Computed values

Task: estimate the r2SCAN+U+rVV10 result for tetragonal NiLaO$_2$ [P4/mmm, #123].
Answer: maximum local moment m$_{max}$ 1.07 Bohr magnetons, net magnetization 0.00 T, magnitude of the spin polarisation of the Fermi-level density of states 0.0 % and lowest energy among non-FM spin configurations, referenced to FM -50 meV per magnetic atom

Task: estimate the r2SCAN+rVV10 result for Ti2Be [P4/mmm] (remark: the magnetic order is undecided).
Answer: maximum local moment m$_{max}$ 0.62 Bohr magnetons, net magnetization 0.00 T, magnitude of the spin polarisation of the Fermi-level density of states 0.0 % and lowest energy among non-FM spin configurations, referenced to FM -0.6 meV per magnetic atom

Task: estimate the r²SCAN result for orthorhombic GdC$_3$ [Immm, #71] (remark: the magnetic order is undecided).
Answer: maximum local moment m$_{max}$ 6.91 Bohr magnetons, net magnetization 0.00 T, magnitude of the spin polarisation of the Fermi-level density of states 0.0 % and lowest energy among non-FM spin configurations, referenced to FM -4 meV per magnetic atom

Q: What does r2SCAN+U+rVV10 give for rhombohedral MoWCl$_6$ [R3, #146]?
A: The maximum local moment m$_{max}$ is 2.12 Bohr magnetons, the net magnetization is 0.00 T and the lowest energy among non-FM spin configurations, referenced to FM is -27 meV per magnetic atom.

Task: estimate the GGA-PBE result for rhombohedral CrCoO$_3$ [R32, #155].
Answer: maximum local moment m$_{max}$ 2.17 Bohr magnetons, net magnetization 0.00 T and lowest energy among non-FM spin configurations, referenced to FM -34 meV per magnetic atom

Q: What does r²SCAN give for cubic Ni$_4$Mn$_4$Li$_3$Ge$_4$ [P$\bar{4}$3m, #215]?
A: The maximum local moment m$_{max}$ is 3.66 Bohr magnetons, the net magnetization is 0.93 T, the magnitude of the spin polarisation of the Fermi-level density of states is 43 % and the lowest energy among non-FM spin configurations, referenced to FM is 180 meV per magnetic atom.

Task: estimate the r2SCAN+U+rVV10 result for monoclinic Ti$_2$CsICl$_4$ [C2/m, #12].
Answer: maximum local moment m$_{max}$ 1.50 Bohr magnetons, net magnetization 0.00 T and lowest energy among non-FM spin configurations, referenced to FM -74.5 meV per magnetic atom

Q: What does r2SCAN+rVV10 give for monoclinic OsPb$_2$CaO$_6$ [P2$_1$/c, #14]?
A: The maximum local moment m$_{max}$ is 0.96 Bohr magnetons, the net magnetization is 0.17 T, the magnitude of the spin polarisation of the Fermi-level density of states is 100 % and the lowest energy among non-FM spin configurations, referenced to FM is 33.8 meV per magnetic atom.

Q: What does r²SCAN give for TiCo2Pd [P4/mmm]?
A: The maximum local moment m$_{max}$ is 1.50 Bohr magnetons, the net magnetization is 0.41 T and the magnitude of the spin polarisation of the Fermi-level density of states is 86 %.

Task: estimate the r2SCAN+rVV10 result for monoclinic ZnMnSb [P2$_1$/m, #11].
Answer: maximum local moment m$_{max}$ 3.60 Bohr magnetons, net magnetization 0.00 T, magnitude of the spin polarisation of the Fermi-level density of states 0.0 % and lowest energy among non-FM spin configurations, referenced to FM -12 meV per magnetic atom

Q: What does r2SCAN+U give for orthorhombic V$_2$NaO$_4$ [Pmmn, #59] (remark: the magnetic order is undecided)?
A: The maximum local moment m$_{max}$ is 1.37 Bohr magnetons, the net magnetization is 0.42 T and the lowest energy among non-FM spin configurations, referenced to FM is 0.0 meV per magnetic atom.

Q: What does r2SCAN+U give for orthorhombic MnCoF$_8$ [Imm2, #44]?
A: The maximum local moment m$_{max}$ is 2.37 Bohr magnetons, the net magnetization is 0.42 T and the lowest energy among non-FM spin configurations, referenced to FM is 5 meV per magnetic atom.

Task: estimate the r²SCAN result for tetragonal RhCo$_4$Fe$_4$ [P4/mbm, #127].
Answer: maximum local moment m$_{max}$ 3.16 Bohr magnetons, net magnetization 2.25 T, magnitude of the spin polarisation of the Fermi-level density of states 56 % and lowest energy among non-FM spin configurations, referenced to FM 62 meV per magnetic atom

Task: estimate the r2SCAN+rVV10 result for rhombohedral CrKTe$_2$ [R$\bar{3}$m, #166].
Answer: maximum local moment m$_{max}$ 3.23 Bohr magnetons, net magnetization 0.30 T and lowest energy among non-FM spin configurations, referenced to FM 0.0 meV per magnetic atom

Task: estimate the r2SCAN+U result for triclinic Cs$_3$NiO$_6$ [P$\bar{1}$, #2] (remark: the magnetic order is undecided).
Answer: maximum local moment m$_{max}$ 0.79 Bohr magnetons, net magnetization 0.10 T and lowest energy among non-FM spin configurations, referenced to FM -5 meV per magnetic atom

Q: What does r²SCAN give for hexagonal tantalum diboride [P$\bar{6}$m2, #187]?
A: The maximum local moment m$_{max}$ is 0.13 Bohr magnetons, the net magnetization is 0.07 T, the magnitude of the spin polarisation of the Fermi-level density of states is 56 % and the lowest energy among non-FM spin configurations, referenced to FM is 14 meV per magnetic atom.

Q: What does r2SCAN+U give for triclinic Co$_2$Sr$_3$O$_7$ [P$\bar{1}$, #2]?
A: The maximum local moment m$_{max}$ is 2.89 Bohr magnetons, the net magnetization is 0.00 T and the lowest energy among non-FM spin configurations, referenced to FM is -166.3 meV per magnetic atom.

Task: estimate the GGA-PBE result for tetragonal Mn$_2$CaGe$_2$ [I4/mmm, #139].
Answer: maximum local moment m$_{max}$ 2.94 Bohr magnetons, net magnetization 0.00 T, magnitude of the spin polarisation of the Fermi-level density of states 0.0 % and lowest energy among non-FM spin configurations, referenced to FM -31 meV per magnetic atom
Experimentally, Mn2CaGe2 (I4/mmm) has an ordered moment of 2.67 μB (for Mn, 2 K, neutron powder diffraction).

Task: estimate the r2SCAN+U+rVV10 result for rhombohedral Co$_3$Rb$_4$I$_{12}$ [R$\bar{3}$m, #166] (remark: the magnetic order is undecided).
Answer: maximum local moment m$_{max}$ 2.59 Bohr magnetons, net magnetization 0.00 T, magnitude of the spin polarisation of the Fermi-level density of states 0.0 % and lowest energy among non-FM spin configurations, referenced to FM 0.0 meV per magnetic atom

Task: estimate the r²SCAN result for rhombohedral NiCo$_6$ [R$\bar{3}$, #148].
Answer: maximum local moment m$_{max}$ 1.95 Bohr magnetons, net magnetization 1.81 T, magnitude of the spin polarisation of the Fermi-level density of states 71 % and lowest energy among non-FM spin configurations, referenced to FM 213 meV per magnetic atom

Q: What does r²SCAN give for CsIrO4 [Pbcm]?
A: The maximum local moment m$_{max}$ is 0.38 Bohr magnetons, the net magnetization is 0.00 T, the magnitude of the spin polarisation of the Fermi-level density of states is 0.0 % and the lowest energy among non-FM spin configurations, referenced to FM is -8 meV per magnetic atom.

Q: What does r2SCAN+U give for CdNi2O3 [P-3m1]?
A: The maximum local moment m$_{max}$ is 1.68 Bohr magnetons, the net magnetization is 0.00 T and the lowest energy among non-FM spin configurations, referenced to FM is -54 meV per magnetic atom.

Task: estimate the r²SCAN result for tetragonal NiSbO$_4$ [I4$_1$md, #109].
Answer: maximum local moment m$_{max}$ 1.01 Bohr magnetons, net magnetization 0.19 T, magnitude of the spin polarisation of the Fermi-level density of states 100 % and lowest energy among non-FM spin configurations, referenced to FM 48 meV per magnetic atom

Task: estimate the r²SCAN result for monoclinic TcRuSrNaO$_6$ [P2$_1$, #4].
Answer: maximum local moment m$_{max}$ 1.22 Bohr magnetons and net magnetization 0.00 T